Calculated properties

MACE-MPA-0 (machine-learned potential) predicts that Mg14AlSb in P-6m2 has a volume of 22.5 Å³ per atom. CHGNet 0.3.0 (machine-learned potential) predicts that GaInSc2Y4N8 in No. 8 has a volume of 13.2 Å³ per atom. DFT (PBE) gives AlAs (aluminum arsenide) (-3% uniaxial strain parallel to [111]) a volume of 23.1 Å³ per atom. In experiments on unstrained AlAs (F-43m), the volume is 22.67 Å³/atom (diffraction). r2SCAN meta-GGA gives Nb4Ta2CN2 in No. 5 a volume of 13.6 Å³ per atom. r2SCAN meta-GGA predicts that MgRh6P4 (magnesium rhodium phosphide) in No. 187 (under biaxial strain of +1% in the (0001) plane) has a volume of 13.8 Å³ per atom. When unstrained MgRh6P4 (P-6m2) is measured, the volume is 13.69 Å³/atom (diffraction). PET-OMat-S (machine-learned potential) gives Zr5C3Si2 in No. 166 (pressure: 12 GPa) a volume of 14.6 Å³ per atom. DFT (PBEsol) predicts that Nb2MoO6 in P42/mnm has a volume of 11.4 Å³ per atom. DFT-LDA gives Sn2CGe in No. 31 (pressure: 2 GPa) a volume of 19.9 Å³ per atom.